Computed values

[HSE06 hybrid DFT] SiC (silicon carbide), P-on-Si substitution (P_Si) in a sheet, with 6.25% phosphorus: height between the outermost atoms = 0.000 Å, mean distance from the doped site to its 3 nearest neighbours = 1.731 Å, change in area per atom = -0.390 %
[r2SCAN meta-GGA] CuAlSTe (I212121): lattice constant a = 5.679 Å, lattice constant b = 5.695 Å, lattice constant c = 11.18 Å
[HSE06 hybrid DFT] Mn7Zr6 (R-3m, rhombohedral), (10-11)-oriented surface, 12.5 Å thick film: calculated band gap = 0.0 eV
[HSE06 hybrid DFT] Al2O5Si (Cmcm, orthorhombic): volume = 9 Å³/atom; vs expt.: Al2O5Si (P-1): volume 9.19 Å³/atom (diffraction)
[HSE06 hybrid DFT] CsHO (Pnma, orthorhombic), (100)-oriented surface, 11.0 Å thick film: distance between the film's outermost nuclei = 10.62 Å, shortest distance between two atoms = 0.961 Å
[r2SCAN meta-GGA] Bi4S3O3 (Cc): hole mass (harmonic mean over directions) = 0.974 m_e
[r2SCAN meta-GGA] Ga3InSSe2Te (Pm, monoclinic): mean electron mass = 0.19 m_e
[r2SCAN meta-GGA] In2Al2PSb2As (Cmm2): hole mass (harmonic mean over directions) = 0.148 m_e, shear modulus (Hill average) = 31.82 GPa, Young's modulus (Hill average) = 80.98 GPa, energy of mixing from In2Al2PAs3 and In2Al2PSb3 in the Cmm2 structure = 18.94 meV/atom, Poisson's ratio (Hill average) = 0.273, Vickers hardness (empirical estimate) = 4.804 GPa
[HSE12s] Ca2Au2PSb (P3m1), (11-20) surface, 4.4 Å film (remark: doubtful: this k-mesh is coarse for a metal): electron affinity = 2.9 eV
[r2SCAN meta-GGA] CuRuZn2 (P4/mmm, tetragonal): density of states within about 0.4 eV of the Fermi level = 0.368 states/eV per atom
[DFT-LDA] Zr3Ni4Si4 (Immm), Ti substituting for Zr (12-fold site), 1 in 9 (remark: doubtful: it includes the strain energy of another functional's geometry): substitution energy = 0.4 eV
[HSE06 hybrid DFT] Bi2HfMgPt2 (I-42d, tetragonal), (110)-oriented surface, 4.6 Å thick film: calculated smallest direct gap = 0.467 eV
[DFT-LDA] C4Ge5Si7 (P1, triclinic), neutral Si vacancy defect (Vac_Si) (site 1 of 7), 32 atoms/cell: density of states within about 0.4 eV of the Fermi level = 0.155 states/eV per atom
[r2SCAN+D4] In6N3PAs2 (P31m), (10-10) surface, 5.8 Å film: ionization energy = 5.2 eV
[DFT-LDA] Al2NiY (Cmcm, orthorhombic) (remark: doubtful: it includes the strain energy of another functional's geometry): energy of formation = -0.7 eV/atom
[MS-B86bl] K4InBr5 (I4/m) (remark: doubtful: it includes the strain energy of another functional's geometry): energy of formation = -1.6 eV/atom